crystal	symmetry	theory	G (polycrystalline average) [GPa]	Young's modulus (isotropic average) [GPa]	Poisson's ratio (polycrystalline average)	elastic tensor component C<sub>11</sub> [GPa]	elastic tensor component C<sub>12</sub> [GPa]	elastic tensor component C<sub>13</sub> [GPa]	measured
CoPt<sub>3</sub>	Pm-3m	BLYP	65.2	175	0.346	259	155	155	C11 = 297 GPa (L12 ordered (Cu3Au type), single crystal, 300 K, inelastic neutron scattering)
LuMnO3	P63cm	rVV10	73.1	191	0.306	222	113	126	-
NdB<sub>6</sub>	Pm-3m	LDA	118	294	0.242	500	35.0	35.0	C11 = 469 GPa (single crystal, 200 K, ultrasonic), C12 = 73 GPa (single crystal, 200 K, ultrasonic)
brownmillerite Ca<sub>2</sub>Fe<sub>2</sub>O<sub>5</sub>	-	r2SCAN	59.0	155	0.313	213	95.4	96.8	-
hexagonal TaB<sub>2</sub>	-	PBE0	221	541	0.225	659	137	218	shear modulus = 228 GPa (powder), Young's modulus = 551 GPa (powder)
hexagonal close-packed Tl	-	optB86b-vdW	7.03	19.7	0.401	39.5	30.9	25.7	shear modulus = 2.8 GPa (hexagonal), Young's modulus = 8.2 GPa, Poisson's ratio = 0.46 (hcp), C11 = 40.8 GPa (single crystal, 300 K), C12 = 35.4 GPa (single crystal, 300 K), C13 = 29 GPa (single crystal, 300 K, ultrasonic pulse-echo)
Cu3SbSe4	I-42m	vdW-DF3-opt2	19.1	52.1	0.362	79.8	55.2	54.6	shear modulus = 19 GPa (298 K), Young's modulus = 53 GPa (298 K), Poisson's ratio = 0.3 (polycrystal, 96.6% dense, 295 K, from measured sound velocities)
karelianite (V<sub>2</sub>O<sub>3</sub>)	-	BEEF-vdW	92.3	239	0.296	289	127	152	shear modulus = 81.2 GPa (α-Al2O3 type (trigonal), single crystal, 298 K, Hill average, ultrasonic pulse), Poisson's ratio = 0.294 (α-Al2O3 type (trigonal), single crystal, 298 K, Hill average, ultrasonic pulse), C11 = 216 GPa (trigonal, single crystal, 293 K, ultrasonic), C12 = 71 GPa (trigonal, single crystal, 293 K, ultrasonic), C13 = 148 GPa (trigonal, single crystal, 293 K, ultrasonic)
LaNiO<sub>2</sub>	P4/mmm	RPBE	56.0	147	0.316	259	120	58.3	-
spinel MnFe<sub>2</sub>O<sub>4</sub>	-	PBE0	67.3	179	0.330	234	146	146	-
zinc-blende GaAs	F-43m	HSE06	47.6	117	0.230	117	50.0	50.0	shear modulus = 46.6 GPa, Young's modulus = 119 GPa (single crystal), Poisson's ratio = 0.244 (isotropic average of measured elastic constants), C11 = 121.1 GPa, C12 = 53.8 GPa (cubic, single crystal)
tetragonal LiLuF<sub>4</sub>	-	PBE+D3	34.5	91.3	0.324	131	55.1	62.4	-
Bi2ZnB2O7	Pba2, orthorhombic	vdW-DF3-opt2	46.7	122	0.303	172	69.0	70.3	-
rutile MgF<sub>2</sub>	P4<sub>2</sub>/mnm	LAK	55.9	144	0.284	149	104	69.8	shear modulus = 54.31 GPa (rutile, single crystal, 298 K, Hill average from single-crystal constants, ultrasonic pulse), Young's modulus = 110 GPa, Poisson's ratio = 0.269, C11 = 138 GPa (single crystal), C12 = 89.5 GPa (sellaite, single crystal), C13 = 64.17 GPa (single crystal, 300 K)
L12 FeNi<sub>3</sub>	Pm-3m	optB88-vdW	92.9	241	0.298	280	158	158	C11 = 246 GPa (298 K), C12 = 148 GPa (298 K)
BaB6	Pm-3m	B3LYP	133	305	0.148	380	27.2	27.2	Young's modulus = 385.4 GPa (293 K)
Rh	-	revPBE+D3	178	443	0.247	467	205	205	shear modulus = 153 GPa, Young's modulus = 386 GPa (fcc), Poisson's ratio = 0.26 (fcc, 298 K, annealed), C11 = 413 GPa (single crystal), C12 = 194 GPa (fcc, 300 K)
rock salt RbF	Fm-3m	rev-vdW-DF2	14.8	38.0	0.281	63.6	11.6	11.6	shear modulus = 12.74 GPa (rock salt, single crystal, 300 K, Hill average from single-crystal constants, ultrasonic pulse), Young's modulus = 33.35 GPa (NaCl structure, polycrystal, 298 K, Voigt-Reuss-Hill average of single-crystal constants, from single-crystal elastic constants), Poisson's ratio = 0.299 (rock salt, 295 K, Hill average of single-crystal constants, ultrasonic pulse), C11 = 55.3 GPa (295 K), C12 = 14 GPa (NaCl type, single crystal, 298 K)
orthorhombic perovskite NdScO<sub>3</sub>	-	revPBE	77.5	198	0.278	260	101	108	-
Ru	-	optB86b-vdW	205	510	0.244	597	194	182	shear modulus = 172 GPa, Young's modulus = 412 GPa, Poisson's ratio = 0.25 (hcp), C11 = 563 GPa (hcp, 300 K), C12 = 188 GPa (hexagonal, single crystal, 298 K), C13 = 168.2 GPa (hcp)
orthorhombic Sb<sub>2</sub>S<sub>3</sub>	-	optB86b-vdW	17.2	43.6	0.265	36.3	18.0	15.0	-
CsCl-type CsI	Pm-3m	rev-vdW-DF2	8.58	21.2	0.236	25.5	7.3	7.3	shear modulus = 7.1 GPa (cubic, polycrystal, 293 K), Young's modulus = 18 GPa (cubic, polycrystal, 293 K), Poisson's ratio = 0.265 (isotropic value compiled from measured elastic data), C11 = 24.5 GPa (CsCl structure, single crystal, 298 K, adiabatic, ultrasonic), C12 = 6.67 GPa (single crystal, 300 K)
wolframite-type MgWO4	P2/c	r²SCAN+D4	69.6	181	0.303	236	105	106	-
pseudobrookite-type MgTi<sub>2</sub>O<sub>5</sub>	-	vdW-DF2	69.6	181	0.302	286	136	98.6	Young's modulus = 241 GPa (polycrystal)